DFT (LDA) run on Janus SnSSe (P3m1), sheet, 5 layers (remark: doubtful) finished: ionization potential (IP) = 6.57 eV
r²SCAN+D3(BJ)-ATM run on A-type Y₂O₃, (11-20) surface plane, 7.3 Å slab finished: ionization potential (IP) = 4.52 eV
DFT-PBEsol run on WMoTeS₃, 2D form (remark: doubtful) finished: ionization potential (IP) = 4.95 eV
HSE06@PBE run on MoSeTe (P-3m1), sheet, 2 layers finished: ionization potential (IP) = 4.37 eV
DFT-PBE run on α-WO₃ (P4/ncc, No. 130), (100) surface plane, 7.9 Å slab finished: ionization potential (IP) = 8.62 eV
HSE06@PBE run on Al₂O₃ (R3m, No. 160), (11-20) surface plane, 4.5 Å slab finished: ionization potential (IP) = 7.69 eV
PBEsol+D3(BJ) run on zinc-blende GaP (F-43m), (110) surface, 3.8 Å film finished: ionization potential (IP) = 5.57 eV; vs experiment: ionisation energy = 6.01 eV ((110) face)
DFT-PBE run on zinc-blende InP (F-43m), (110) surface, 10.5 Å film finished: ionization potential (IP) = 5.19 eV; vs experiment: ionisation energy = 5.69 eV (zincblende, (110) face, 300 K, photoemission)
DFT (LDA) run on Ti2PtNiGe2 (R3m), (11-20) surface, 8.1 Å film finished: ionization potential (IP) = 4.44 eV
HSE06@PBE run on Rb5H4Cl (I4/mmm), (001) surface, 6.2 Å film finished: ionization potential (IP) = 4.33 eV
PBE+D3 run on ordered Sb₂Se₁.₅S₁.₅, 2D form (remark: doubtful) finished: ionization potential (IP) = 6.05 eV
rev-vdW-DF2 run on AgNO2 (Imm2), sheet, 1 layer finished: ionization potential (IP) = 6.62 eV
HSE06@PBE run on PbS, 2D form finished: ionization potential (IP) = 4.87 eV
DFT (r2SCAN) run on NaMgF₃ (Pnma, No. 62), (100) surface plane, 5.5 Å slab finished: ionization potential (IP) = 8.22 eV
PBEsol+D3 run on ordered GaTe₀.₅Se₀.₅ (R3m, No. 160), 2D form, 2 ML (remark: doubtful) finished: ionization potential (IP) = 4.83 eV
DFT (LDA) run on CdCl₂ (R-3m, No. 166), 2D form, 3 ML finished: ionization potential (IP) = 8.13 eV
DFT-PBE run on In₅PAs₂Sb₂ (R3m, No. 160), (11-20) surface plane, 8.9 Å slab finished: ionization potential (IP) = 4.81 eV
DFT-PBE run on PbSe, 2D form finished: ionization potential (IP) = 4.32 eV
PBE0@PBE run on Ge₂N₂O (Cmc2₁, No. 36), (010) surface plane, 11.6 Å slab finished: ionization potential (IP) = 7.89 eV
HSE06@PBE run on Lu2S3 (R-3c), (0001) surface, 12.0 Å film finished: ionization potential (IP) = 7.86 eV
HSE06@PBE run on beta-Ga2O3 (C2/m), (100) surface, 6.0 Å film finished: ionization potential (IP) = 8.41 eV
DFT-PBE run on Sr₂HfZrO₆ (I4/m, No. 87), (100) surface plane, 11.6 Å slab finished: ionization potential (IP) = 5.95 eV
optB88-vdW run on scheelite-type NaReO₄, (001) surface plane, 11.5 Å slab finished: ionization potential (IP) = 8.35 eV
DFT-PBE run on CuGaAsCl (Cc), (010) surface, 7.9 Å film finished: ionization potential (IP) = 4.90 eV
DFT (LDA) run on GaGeTe (R-3m), sheet, 1 layer finished: ionization potential (IP) = 5.06 eV
DFT (LDA) run on Ge2SSe (Pmc21), sheet, 2 layers (remark: doubtful) finished: ionization potential (IP) = 5.15 eV; vs experiment: Ge2SSe (alloy, Pnma): ionisation energy = 5.6 eV (XPS)
rSCAN run on Ga₄PAsSb₂ (Cm, No. 8), (010) surface plane, 8.3 Å slab finished: ionization potential (IP) = 5.11 eV
DFT-PBEsol run on monoclinic ZrO2 (P21/c), (001) surface, 10.4 Å film finished: ionization potential (IP) = 7.05 eV
vdW-DF run on WMoS₂Se₂ (Pm, No. 6), 2D form, 2 ML (remark: doubtful) finished: ionization potential (IP) = 5.81 eV
DFT-PBE run on YSc2In2N5 (Immm), (010) surface, 9.3 Å film finished: ionization potential (IP) = 3.97 eV
DFT-PBE run on ordered Mg₀.₅Cd₀.₅Se (P3m1, No. 156), (11-20) surface plane, 4.3 Å slab finished: ionization potential (IP) = 6.19 eV
hybrid DFT (HSE06) run on α-NaS (P-62m, No. 189), (10-10) surface plane, 11.1 Å slab finished: ionization potential (IP) = 4.43 eV